First-principles data

Calculations on RbAgS4 (space group P212121) with r2SCAN+rVV10 yield a volume per atom of 25.1 Å³/atom.

Calculations on C3H10Cl2N2 (space group P2_1/c) with r2SCAN+rVV10 yield a volume per atom of 9.3 Å³/atom. As measured, it has a volume of 9.76 Å³/atom (173 K, diffraction).

With r2SCAN+U, we obtain for PbCuO2Cl (space group Cmcm) a volume per atom of 17.8 Å³/atom.

Calculations on Mg4In3Bi4 (space group Immm) with r2SCAN+rVV10 yield a volume per atom of 27.9 Å³/atom.

Calculations on Zr2Co2Zn (space group P4/mbm) with r²SCAN yield a volume per atom of 16.2 Å³/atom.

With r²SCAN, we obtain for Sr2NiRh4Sn3 (space group P-4m2) a volume per atom of 21.0 Å³/atom.

With r2SCAN+rVV10, we obtain for La6InBi2Te3 (space group C2/m) a volume per atom of 35.1 Å³/atom.

With r2SCAN+rVV10, we obtain for K3HgBr5 (space group I4/mcm) a volume per atom of 32.4 Å³/atom.

Calculations on BaMg6Sn4 (space group P-6m2) with r²SCAN yield a volume per atom of 26.3 Å³/atom.

With r²SCAN, we obtain for RbTlSnF6 (space group P-31c) a volume per atom of 18.7 Å³/atom.

With r2SCAN+rVV10, we obtain for RbCu2Sc3Te6 (space group C2/m) a volume per atom of 28.6 Å³/atom.

Calculations on HfRh3H (space group Pm-3m) with r²SCAN yield a volume per atom of 12.4 Å³/atom.

Calculations on Zr3NiPtAuZn3 (space group P-6) with r²SCAN yield a volume per atom of 17.0 Å³/atom.

Calculations on Y7Ru2Se2 (space group Imm2) with r²SCAN yield a volume per atom of 25.0 Å³/atom.

Calculations on Sr6PtAu3 (space group P21/c) with r²SCAN yield a volume per atom of 34.9 Å³/atom.

With r²SCAN, we obtain for Hf4Ni3Pd (space group Pmm2) a volume per atom of 16.7 Å³/atom.

With r2SCAN+rVV10, we obtain for BaAgCuSe2 (space group Cmme) a volume per atom of 23.9 Å³/atom.

Calculations on C13H13NO3S (space group P2_1) with r2SCAN+rVV10 yield a volume per atom of 9.6 Å³/atom.

With r²SCAN, we obtain for MgHf2Zn3 (space group P4/mmm) a volume per atom of 17.5 Å³/atom.

Calculations on ordered Sr0.5Ca1.5Au (space group C2/m) with r²SCAN yield a volume per atom of 32.0 Å³/atom.

Calculations on IrPSe (space group P2_13) with r²SCAN yield a volume per atom of 16.5 Å³/atom.

Calculations on LaNb2Co9 (space group R-3m) with r²SCAN yield a volume per atom of 13.6 Å³/atom.

Calculations on Pd2Be (space group I4/mmm) with r²SCAN yield a volume per atom of 12.4 Å³/atom.

Calculations on Sr4Ag3Ga (space group Pmm2) with r²SCAN yield a volume per atom of 31.5 Å³/atom.